TaMnRh6 (P4/mmm), Nb substituting for Ta, substituted fraction x = 1/4; DFT (r2SCAN); DOS within ~0.4 eV of EF: 0.887 states/eV per atom; spin polarization P close to the Fermi level: 13.80 %; total spin magnetic moment of the cell: 14.86 μB; max. atomic spin moment ms: 3.946 μB
CaZn11 (I41/amd); r2SCAN-L (remark: doubtful: it includes the strain energy of another functional's geometry); ΔEf: -0.17 eV per atom
NaCa2TlI6 (Amm2); DFT (r2SCAN); a-axis lattice constant: 11.60 Å; unit-cell parameter b: 4.520 Å; unit cell dimension c: 14.92 Å
LaCuO3 (R-3c), S substituting for O, substituted fraction x = 1/24; r2SCAN+D3(BJ)-ATM; ΔE_sub: 3.25 eV
U2Ni2Sn (P4/mbm), (100) surface, 6.7 Å film; DFT (LDA); DOS within ~0.2 eV of EF: 2.231 states/eV per atom; spin polarization P close to the Fermi level: 38.20 %; max. atomic spin moment ms: 0.993 μB
Zr3Sn (Pm-3m), (111) face, 10.2 Å thick film; DFT (r2SCAN); average nearest-neighbour interatomic distance: 3.070 Å; distance between the top and bottom atomic planes of the slab: 8.123 Å; minimum interatomic distance: 3.053 Å
LaGaAl (P63/mmc), Ge substituting for Al, 1 in 8; DFT (r2SCAN); a-axis lattice constant: 4.339 Å; unit cell dimension c: 9.017 Å; mean dopant-site bond length (CN = 3): 2.538 Å; per-atom volume change ΔV/V0: -0.870 %
LaCoGeN (P4/nmm), (100) face, 9.6 Å thick film; hybrid DFT (HSE06) (remark: doubtful: it includes the strain energy of another functional's geometry); γ_surf: 1.56 J/m²
Ba2HfSe4 (I4/mmm); BEEF-vdW; conduction-band effective mass: 0.24 m₀
Sr4Te3 (C2/m); PET-OMAD-S (machine-learned potential); cell volume per atom: 39.9 Å³/atom
SrRh2Ga2 (P4/nmm), (100) surface, 4.3 Å film; HLE17 (remark: doubtful); DOS within ~0.2 eV of EF: 0.324 states/eV per atom
DyAl2Si2 (P-3m1); SevenNet-0 (machine-learned potential) (remark: not the ground state); cell volume per atom: 20.1 Å³/atom [measured: volume 19.93 Å³/atom (diffraction)]
V3Cr4 (R3m), (11-20) face, 10.1 Å thick film; r2SCAN+rVV10; work function: 4.91 eV
CaCu2Zn2 (I4/mmm), Ag substituting for Zn, substituted fraction x = 1/10; WC (remark: doubtful: it includes the strain energy of another functional's geometry); ΔE_sub: 0.25 eV
V5P3N (P63/mcm), neutral vanadium vacancy (8-fold site), calculated in a cell of 36 atoms; DFT (r2SCAN); DOS within ~0.4 eV of EF: 0.754 states/eV per atom
hcp silver (P63/mmc), (10-11) face, 8.8 Å thick film; BLYP; work function: 3.99 eV [measured: Ag (Fm-3m): work function 4.6 eV (electrode layer, UPS)]
Co5Se8 (F-43m), (001) face, 14.5 Å thick film; r2SCAN+rVV10; γ_surf: 0.63 J/m²
TaWMoSi6 (I4mm), (110) surface, 9.1 Å film; DFT-PBEsol (remark: doubtful); DOS within ~0.2 eV of EF: 0.519 states/eV per atom
Al3BP4 (Cm); rev-vdW-DF2; cell volume per atom: 18.2 Å³/atom
VW (Imma), (001) surface, 8.7 Å film; DFT (r2SCAN); DOS within ~0.2 eV of EF: 0.849 states/eV per atom
InNiF6 (R-3), (10-10) face, 7.3 Å thick film; DFT (r2SCAN); E_vac − E_CBM: 8.58 eV
W2Co3Ni3 (R32); DFT (r2SCAN); cell volume per atom: 11.7 Å³/atom
CaMg14Zr (P-6m2), neutral Mg vacancy (next to 1 Ca, 10 Mg and 1 Zr), calculated in a cell of 32 atoms; DFT (r2SCAN) (remark: doubtful); DOS within ~0.4 eV of EF: 0.482 states/eV per atom
NbNiAs (Pnma); DFT-PBEsol; DOS within ~0.4 eV of EF: 0.430 states/eV per atom
Cr3W3Pt2 (R32); DFT (r2SCAN) (remark: doubtful: it includes the strain energy of another functional's geometry); energy of mixing ΔE_mix (reference states: Cr3Pt and W3Pt, both in space group Pm-3n): -84.06 meV/atom
GaAl3N2As2 (P3m1), Te substituting for As (next to 4 Al), substituted fraction x = 1/8; DFT (r2SCAN); a-axis lattice constant: 3.597 Å; unit cell dimension c: 11.88 Å; mean dopant-site bond length (CN = 4): 2.566 Å; per-atom volume change ΔV/V0: 2.499 %
fluorite-type nickel disilicide, Ir substituting for Si, substituted fraction x = 1/16; SCAN (remark: doubtful: it includes the strain energy of another functional's geometry); ΔE_sub: -0.10 eV
Bi2Ge3O9 (P63/m), W substituting for Bi, substituted fraction x = 1/4; DFT-PBEsol; ΔE_sub: 2.74 eV
Rb2VCl5Br (I4mm), neutral interstitial vanadium, calculated in a cell of 36 atoms; DFT-PBEsol; DOS within ~0.4 eV of EF: 0.495 states/eV per atom; spin polarization P close to the Fermi level: 99.98 %; total spin magnetic moment of the cell: 9 μB; max. atomic spin moment ms: 2.091 μB
Y2LuScS6 (C2/m); DFT (r2SCAN); ΔEf: -2.35 eV per atom
ordered AlP0.5As0.5 (P-6m2), (11-20) face, 9.1 Å thick film; DFT-PBEsol; γ_surf: 0.43 J/m²
OsGa2 (Fddd), (001) face, 10.9 Å thick film; hybrid DFT (HSE06) (remark: doubtful: the k-mesh, or the interpolation on it, may be too coarse); work function: 4.49 eV